- monoclinic GaPO4 [P21/c]: PBE calculated band gap E_g 2.48 eV [experiment: GaPO4 (P3121): band gap 7.1 eV]
- monoclinic NaB3O5 [P21]: r2SCAN calculated band gap E_g 6.63 eV
- AuCu3-type YIn3 [Pm-3m]: PBE calculated band gap E_g 0.00 eV [experiment: band gap 0 eV (a metal, no gap)]
- GdScTa2B6 [Pmn21]: r2SCAN calculated band gap E_g 0.00 eV
- Ba2ScAlTe5 [Cmc21]: HSE06 calculated band gap E_g 1.65 eV
- monoclinic PtBrCl [P21]: HSE06+D3 calculated band gap E_g 2.04 eV
- monoclinic GeAs2Te4 [C2/m]: r2SCAN+rVV10 calculated band gap E_g 0.28 eV
- monoclinic K2SnSe3 [C2/m]: HSE06 calculated band gap E_g 2.46 eV
- SrAl2Te4 [I422]: r2SCAN+rVV10 calculated band gap E_g 1.85 eV
- rhombohedral KPd3Br7 [R3]: HSE06 calculated band gap E_g 2.05 eV
- RbAuBr3 [I4/mmm]: r2SCAN+rVV10 calculated band gap E_g 0.27 eV
- trigonal MnTi2Br6 [P-31m]: r2SCAN+U+rVV10 calculated band gap E_g 2.09 eV
- tetragonal KLiS [P4/nmm]: r2SCAN calculated band gap E_g 3.74 eV
- tetragonal CdTe [P42/mnm]: r2SCAN+rVV10 calculated band gap E_g 1.31 eV [experiment: CdTe (sphalerite, F-43m): band gap 1.5 eV (at Γ)]
- tetragonal GdMgAu5 [I-4m2]: r2SCAN calculated band gap E_g 0.00 eV
- Pd2TeSe3 [P1]: r2SCAN calculated band gap E_g 0.57 eV